Computed values

chalcopyrite zinc tin phosphide by DFT (r2SCAN) (remark: of the electrons alone, at long wavelengths) -> real part of the refractive index 3.24, double refraction 0.0105
BaFeF4 (Cmc21) by revPBE (remark: of the electrons alone, at long wavelengths) -> real part of the refractive index 1.62, double refraction 0.0784
strontium gallate (P2_1/c, no. 14) by HSEsol (remark: of the electrons alone, at long wavelengths) -> real part of the refractive index 1.75, double refraction 0.0376
hambergite (Be2BO4H) by revPBE+D3 (remark: of the electrons alone, at long wavelengths) -> real part of the refractive index 1.63, double refraction 0.0859; vs lab value: refractive index 1.59 (hambergite, at 589 nm, mean refractive index), size of the birefringence 0.072 (hambergite, single crystal, at 589 nm)
scheelite-type strontium tungstate by B3LYP (remark: of the electrons alone, at long wavelengths) -> real part of the refractive index 1.77, double refraction 0.00365; vs lab value: refractive index 1.9267 (scheelite, single crystal, at 435.8 nm, in the basal plane, minimum deviation prism)
V2NaO5 (Pmmn, no. 59), structure relaxed with r2SCAN+D4 by PBEsol+U (remark: on the structure from r²SCAN+D4, of the electrons alone, at long wavelengths) -> real part of the refractive index 2.91, double refraction 2.15
chalcostibite copper antimony disulfide by DFT (PBEsol) (remark: of the electrons alone, at long wavelengths) -> real part of the refractive index 3.93, double refraction 0.202
calcium tungsten oxide (I4_1/a, no. 88) by BLYP (remark: of the electrons alone, at long wavelengths) -> real part of the refractive index 1.91, double refraction 0.00993; vs lab value: refractive index 1.92 (at 430 nm), size of the birefringence 0.016 (scheelite, single crystal, at 589 nm)
strontium copper oxychloride (I4/mmm, no. 139), structure relaxed with r2SCAN+D4 by hybrid DFT (HSE06) (remark: on the structure from r²SCAN+D4, of the electrons alone, at long wavelengths) -> real part of the refractive index 1.94, double refraction 0.137
spinel CdCr2O4 (Fd-3m), on the r2SCAN structure by hybrid DFT (HSE06) (remark: on the structure from r²SCAN, of the electrons alone, at long wavelengths) -> real part of the refractive index 2.11, double refraction 0.000
perovskite potassium cobalt trifluoride by PBE+D3 (remark: of the electrons alone, at long wavelengths) -> real part of the refractive index 1.75, double refraction 0.000; vs lab value: refractive index 1.475 (at 589 nm)
zinc telluride, structure relaxed with r2SCAN+rVV10 by r2SCAN+rVV10 with independent particles and G0W0's gap, at 589 nm -> real part of the refractive index 2.87, double refraction 0.000; vs lab value: refractive index 2.8 (zincblende, at 1030 nm)
ZrCa3Si2O9 (P2_1/c, no. 14), structure relaxed with r2SCAN+D4 by DFT (r2SCAN) (remark: of the electrons alone, at long wavelengths) -> real part of the refractive index 1.77, double refraction 0.0268; vs lab value: refractive index 1.652 (baghdadite, single crystal, at 589 nm, least principal value, natural, about 11% Ti on Zr site)
1T-ZrS2 (P-3m1) by revPBE+D3 (remark: of the electrons alone, at long wavelengths) -> real part of the refractive index 3.27, double refraction 0.781; vs lab value: refractive index 3.14 (in the basal plane)
KTaO3 (Pm-3m), on the r2SCAN structure by r2SCAN with independent particles and r2SCAN's gap, at long wavelengths -> real part of the refractive index 2.21, double refraction 0.000; vs lab value: refractive index 2.24 (cubic perovskite, single crystal, paraelectric phase)
beta-CdP2 (P43212) by DFT (LDA) (remark: of the electrons alone, at long wavelengths) -> real part of the refractive index 3.23, double refraction 0.0995; vs lab value: refractive index 3.422 (single crystal, at 632.8 nm, in the basal plane, 293 K)